{"formula": "CoPd2", "sg": "I4/mmm", "case": "(001) surface, 5.5 Å film", "xc": "DFT (PBEsol)", "net magnetization [μ_B/atom]": 0.94}
{"formula": "AgCo", "sg": "P-3m1", "case": "(10-10) surface plane, t_film = 4.7 Å", "xc": "r2SCAN+rVV10", "net magnetization [μ_B/atom]": 0.97}
{"formula": "Ni5Pt", "sg": "P4/mmm", "xc": "r2SCAN meta-GGA", "net magnetization [μ_B/atom]": 0.67}
{"formula": "Ce2CuO4", "sg": "I4/mmm", "xc": "DFT (PBEsol)", "net magnetization [μ_B/atom]": 0.19}
{"formula": "Co2CuPt3", "sg": "P4/mmm", "case": "(101) surface plane, t_film = 5.2 Å", "xc": "HSE12", "net magnetization [μ_B/atom]": 0.98}
{"formula": "full-Heusler GeMn2Ti", "xc": "DFT (PBEsol)", "net magnetization [μ_B/atom]": 0.49}
{"formula": "CoFeSi", "sg": "Pnma", "case": "(010) surface plane, t_film = 5.6 Å", "xc": "r2SCAN meta-GGA", "net magnetization [μ_B/atom]": 1.21}
{"formula": "Fe2CoNi4", "sg": "R3m", "case": "(11-20) surface, 4.9 Å film", "xc": "DFT (PBEsol)", "net magnetization [μ_B/atom]": 1.42}
{"formula": "Fe2NiPt", "sg": "I4/mmm", "case": "(100) surface plane, t_film = 7.3 Å", "xc": "DFT (PBEsol)", "net magnetization [μ_B/atom]": 1.68}
{"formula": "spinel Cr2Se4Zn", "xc": "HSE06 hybrid DFT", "net magnetization [μ_B/atom]": 0.86, "experimental value": "saturation moment per atom 0.8571 μB (spinel, 2 K, magnetisation)"}
{"formula": "D019 InNi3", "case": "(10-10) surface plane, t_film = 4.6 Å", "xc": "BEEF-vdW", "net magnetization [μ_B/atom]": 0.24}
{"formula": "CaCo4LaP4", "sg": "P4/mmm", "case": "(101) surface plane, t_film = 3.5 Å", "xc": "HSE06 hybrid DFT", "net magnetization [μ_B/atom]": 0.50}
{"formula": "Cl6CrRbV", "sg": "P312", "case": "(11-20) surface plane, t_film = 12.4 Å", "xc": "HSE12s", "net magnetization [μ_B/atom]": 0.67}
{"formula": "Au4FeMnPd3", "sg": "Cm", "xc": "r2SCAN meta-GGA", "net magnetization [μ_B/atom]": 0.91}
{"formula": "AsAuEu", "sg": "P63/mmc", "case": "(11-20) surface plane, t_film = 6.6 Å", "xc": "HISS", "net magnetization [μ_B/atom]": 2.33}
{"formula": "CaO8V3", "sg": "C2/m", "xc": "LDA+U", "net magnetization [μ_B/atom]": 0.08}
{"formula": "CoIr2Zn", "case": "thin film exposing the (110) face, ~8 Å thick", "xc": "HSE06 hybrid DFT", "net magnetization [μ_B/atom]": 0.68}
{"formula": "PaCl4 (protactinium(IV) chloride)", "case": "thin film exposing the (001) face, thickness ~8 Å, F replacing the outermost Cl atoms", "xc": "r2SCAN meta-GGA", "net magnetization [μ_B/atom]": 0.20}
{"formula": "Co6Mn5Si", "sg": "Immm", "case": "(001) surface plane, t_film = 11.9 Å", "xc": "r2SCAN meta-GGA", "net magnetization [μ_B/atom]": 2.01}
{"formula": "Li2N2U", "sg": "P-3m1", "xc": "SCAN+rVV10", "net magnetization [μ_B/atom]": 0.40}
{"formula": "CoGaHfRh", "sg": "F-43m", "case": "(110) surface plane, t_film = 8.6 Å", "xc": "MS0", "net magnetization [μ_B/atom]": 0.28}
{"formula": "Cu2NiPd", "sg": "R-3m", "xc": "DFT (PBEsol)", "net magnetization [μ_B/atom]": 0.02}
{"formula": "AlTi5Zn4", "sg": "P4/mmm", "case": "(110) surface plane, t_film = 7.9 Å", "xc": "HISS", "remark": "doubtful", "net magnetization [μ_B/atom]": 0.73}
{"formula": "BaO6PtRu", "sg": "P312", "case": "(11-20) surface plane, t_film = 5.3 Å", "xc": "optB88-vdW", "net magnetization [μ_B/atom]": 0.00}
{"formula": "Co8Pt", "sg": "I4/mmm", "xc": "r2SCAN meta-GGA", "net magnetization [μ_B/atom]": 1.68}
{"formula": "AuMn2Zr3", "sg": "P4/mmm", "case": "(110) surface plane, t_film = 8.9 Å", "xc": "HSE06 hybrid DFT", "net magnetization [μ_B/atom]": 0.69}
{"formula": "AgNiO2", "case": "(001) film, about 7 Å thick (on the ordered crystal's own axes), with Na for the outermost Ag", "xc": "HSE06 hybrid DFT", "remark": "doubtful: the run may have ended in a false, metastable or unconverged electronic or spin state", "net magnetization [μ_B/atom]": 0.08}
{"formula": "Ge2IrMn2Sc3Sn", "sg": "Amm2", "xc": "TPSS", "net magnetization [μ_B/atom]": 0.75}
{"formula": "Co2NiPd2", "sg": "I4mm", "case": "(110) surface plane, t_film = 7.4 Å", "xc": "DFT (PBEsol)", "net magnetization [μ_B/atom]": 0.98}
{"formula": "Pt6CoAl2", "sg": "Fmmm", "xc": "r2SCAN meta-GGA", "net magnetization [μ_B/atom]": 0.26}
{"formula": "NiTa2O6", "sg": "P42/mnm", "case": "(001) surface, 9.0 Å film", "xc": "HSE06 hybrid DFT", "net magnetization [μ_B/atom]": 0.22}
{"formula": "AgNi2GaF8", "sg": "Cmmm", "xc": "HSE06 hybrid DFT", "net magnetization [μ_B/atom]": 0.33}